Computed values

At the r2SCAN+D3(BJ) level, H12CuSnN2O6 [P-1, #2] (-3% equibiaxial strain in (100)) shows a magnetic moment of 0.05 μB per atom.
According to r2SCAN+rVV10, hexagonal cesium magnesium chloride [P63/mmc, #194] has an electron effective mass of 0.37 electron masses.
At the DFT-HSE06 level, a two-dimensional crystal of TaTeSe (lattice fixed to that of MoTeSe) shows a calculated band gap of 0.00 eV.
At the DFT-PBEsol level, L12 FePd3 [Pm-3m] shows a volume of 14.1 Å³ per atom.
According to DFT-PBEsol, zirconia (ZrO2) [I4/m, #87] has a lattice constant a of 9.247 Å, a lattice constant c of 3.983 Å, a density of 4.805 g/cm³ and a mean distance to the nearest neighbour of 1.989 Å. Experimentally, ZrO2 (phase not stated) has a density of 5.89 g/cm³.
At the LAK level, Ag3In3Sn2 [Pmm2] (at 4 GPa) shows a volume of 23.8 Å³ per atom.
At the DFT-r2SCAN level, titanium orthosilicate (TiSiO4) [F-43m, #216] (remark: doubtful) shows an electron effective mass of 3.85 electron masses.
According to DFT-PBE, Cs3BiSbCl9 [P3m1, #156] has a hole mass (harmonic mean over directions) of 1.332 m_e.
At the DFT (LDA) level, TaNb2W3 [Pm, #6] shows a density of states within about 0.4 eV of the Fermi level of 0.694 states/eV per atom.
According to DFT-PBE, AgSb2Au [Cmmm, #65] has a formation energy of 0.24 eV per atom.
At the DFT (LDA) level, MgY2O4 [I4/mmm, #139] shows a calculated smallest direct gap of 3.033 eV.
According to optB86b-vdW, YScIn2N4 [Pmm2, #25] has a formation energy of -0.94 eV per atom.
According to DFT-r2SCAN, ordered SrZr0.5Hf0.5O3 [P4/mmm, #123] (under an applied pressure of 8 GPa) has a calculated smallest direct gap of 4.375 eV.
At the DFT-PBEsol level, wurtzite magnesium sulfide [P63mc, #186] (initially wurtzite) shows a density of 2.078 g/cm³, a mean distance to the nearest neighbour of 2.444 Å, a lattice constant a of 4.026 Å, a lattice constant c of 6.418 Å and a shortest distance from Mg to another atom of 2.444 Å. In experiments on MgS (Fm-3m), the density is 2.68 g/cm³ (pycnometry).
According to PET-OMat-S (machine-learned potential), In5Al2N7 [C2, #5] has a volume of 14.3 Å³ per atom.
According to SCAN, GaAlNSb [Pmm2, #25] has a density of states within about 0.2 eV of the Fermi level of 0.285 states/eV per atom and a mean Fermi velocity of 7.954 10⁵ m/s.
At the vdW-DF-cx level, β-tin germanium [I41/amd, #141] shows a density of states within about 0.2 eV of the Fermi level of 0.403 states/eV per atom, a mean Fermi velocity of 13.25 10⁵ m/s and an energy relative to the P63/mmc structure of 168.8 meV/atom.
According to GFN1-xTB (tight binding), InGaN2 [Cm] (-0.5% uniaxial strain along [010]) has an energy relative to the unstrained cell of 0.114 meV/atom and a uniaxial stress, positive in tension of -0.517 GPa.
At the PBE0@PBE level, Na4RuIrO6 [C2, #5] (under an applied pressure of 4 GPa) shows a calculated band gap of 1.65 eV.
At the DFT-PBE level, AgIn4 [Ccce, #68] shows a density of states within about 0.2 eV of the Fermi level of 0.412 states/eV per atom.
According to Tersoff (force field), SiGe [P3m1] (at 2 GPa) has a lowest optical phonon at the zone centre (negative if imaginary) of 86.15 cm⁻¹.
At the PW91 level, zinc-blende cadmium sulfide shows a volume of 26.1 Å³ per atom. Experimentally, CdS (F-43m) has a volume of 24.81 Å³/atom (diffraction).
According to DFT-PBE, HfZrO4 [I41/a] has an energy relative to the Pmmn structure of -0.65 meV/atom.
At the spline MEAM (force field) level, hexagonal diamond silicon (+0.5% equibiaxial strain in (10-10)) (remark: without LO-TO splitting) shows a highest zone-center phonon of 496 cm⁻¹. In experiments on unstrained Si (4-layer polytype, P63/mmc), the highest zone-centre phonon is 516 cm⁻¹ (powder, Raman at room temperature).
At the DFT-PBEsol level, Ba2CrVS6 [P-3m1, #164] (lattice fixed to that of Ba2TiVS6) shows a mean distance to the nearest neighbour of 2.541 Å and a mean distance from the Cr site to its 6 nearest neighbours of 2.343 Å.
According to DFT-HSE06, TiSn3S4Se4 [Cm, #8] (+3% [100] uniaxial strain) has a calculated band gap of 0.76 eV.
According to WC, GeSi11 [P3m1, #156] has a volume of 20.6 Å³ per atom.
According to PET-OMAD-S (machine-learned potential), TaZrN2 [P-6] has a lowest optical phonon at the zone centre (negative if imaginary) of 167.0 cm⁻¹.
At the DFT-PBE level, GaScInN3 [P3m1] shows a volume of 11.5 Å³ per atom.
At the GW (G₀W₀@PBE) level, HfSSe [P3m1] (at 2 GPa) shows a calculated band gap of 1.08 eV.
At the SevenNet-0 (machine-learned potential) level, scandium tantalate (ScTaO4) [Pc, #7] (+1% equibiaxial strain in (010)) shows a volume of 11.3 Å³ per atom.
At the DFT-HSE06 level, ordered HfS0.5Se1.5 [P3m1, #156] shows a calculated smallest direct gap of 2.024 eV. In the lab, HfS0.5Se1.5 (alloy, P-3m1) shows a band gap of 1.35 eV (300 K, optical absorption edge).